Calculations on a neutral missing Zn atom (v_{Zn}) in orthorhombic RbKZnGe in Amm2, #38 (32-atom cell) with HSE06 yield a largest spin moment on one atom of 0.000 μB.
Calculations on monoclinic In₂MnHfTiS₆ in C2, #5 with HSE12s yield a largest spin moment on one atom of 4.529 μB.
With Hartree-Fock, we obtain for C on the N site (C_{N}) (site 1 of 4) in monoclinic ScIn₇N₈ in C2/m, #12 (1 in 16) a largest spin moment on one atom of 0.407 μB.
With r²SCAN, we obtain for a neutral missing In atom (v_{In}) (site 1 of 2) in rhombohedral CsLaIn₂Br₆ in R3, #146 (30-atom cell) a largest spin moment on one atom of 0.378 μB.
With LDA+U, we obtain for cubic perovskite RbUO₃ a largest spin moment on one atom of 0.856 μB. As measured, it has an ordered moment of 0.2 μB (for U, roughly, at a low temperature, by neutron diffraction, on a powder).
Calculations on cubic In₁₅PdSb₁₆ in I4̄3m, #217 with r²SCAN (remark: doubtful) yield a largest spin moment on one atom of 0.000 μB.
Calculations on trigonal Na₁₆SbSe₁₅ in P3m1, #156 with PBEsol yield a largest spin moment on one atom of 0.238 μB.
With r²SCAN, we obtain for PbCl2-type EuCl₂ a largest spin moment on one atom of 6.601 μB.
Calculations on an orthorhombic K₂TiF₅(100) slab in Immm, #71 (4.0 Å film) with PBEsol yield a largest spin moment on one atom of 0.713 μB.
With SCAN+rVV10, we obtain for trigonal LaIrSbO₆ in P312, #149 a largest spin moment on one atom of 0.635 μB.
Calculations on tetragonal Tl₂MnSnTe₄ in I4̄2m, #121 with N12 (remark: not the ground state) yield a largest spin moment on one atom of 4.108 μB.
Calculations on a monoclinic GdNbO₄(001) slab in P2/c, #13 (10.6 Å film) with HSE06 yield a largest spin moment on one atom of 6.948 μB.
With PBEsol, we obtain for a tetragonal Cs₄RuO₄(001) slab in I4/m, #87 (11.8 Å film) (remark: not the ground state) a largest spin moment on one atom of 1.065 μB.
Calculations on a monoclinic MnZnF₄(010) slab in P2₁/c, #14 (7.2 Å film) with LDA+U (remark: not the ground state) yield a largest spin moment on one atom of 4.562 μB.
Calculations on trigonal In₁₅Ga₉Te₁₂AsSe₁₁ in P31m, #157 with r²SCAN+rVV10 (remark: doubtful: the moment doesn't fit the electron count, so bands are partly filled on this k-mesh) yield a largest spin moment on one atom of 0.124 μB.
With HISS, we obtain for tetragonal KNaLiNiO₂ in I4̄m2, #119 a largest spin moment on one atom of 0.917 μB and an energy of mixing from KNa2NiO2 and KLi2NiO2 in the I4/mmm structure of 37.14 meV/atom.
Calculations on a trigonal MoZnInF₆(112̄0) slab in P312, #149 (5.5 Å film) with PBEsol yield a largest spin moment on one atom of 1.738 μB.
With mTASK, we obtain for FrMnSb in P4/nmm a largest spin moment on one atom of 4.556 μB.
Calculations on monoclinic KMnCl₃ in P2₁/m, #11 with EV93 (remark: not the ground state) yield a largest spin moment on one atom of 4.464 μB. Experiment gives KMnCl3 (β, Pnma) an ordered moment of 3.78 μB (for Mn, spiral magnetic structure).
With LDA, we obtain for the (110) surface of Y2NiF8 in C2/m (11.0 Å film) a largest spin moment on one atom of 1.680 μB.
Calculations on SrCuW2O8 in P-1 with PBEsol yield a largest spin moment on one atom of 0.597 μB.
With PBEsol, we obtain for Al substituting for V in Sr3V2O8 in R-3m (25% Al) (remark: doubtful: the cell's symmetry or starting geometry may have kept it from a lower structure) a largest spin moment on one atom of 0.414 μB.
Calculations on orthorhombic ScVO₃ in Pnma, #62 with r²SCAN+rVV10 yield a largest spin moment on one atom of 1.583 μB.
With SCAN0, we obtain for Li on the W site (Li_{W}) in 2H-WS₂ in P6₃/mmc, #194 (1 in 8) a largest spin moment on one atom of 0.106 μB.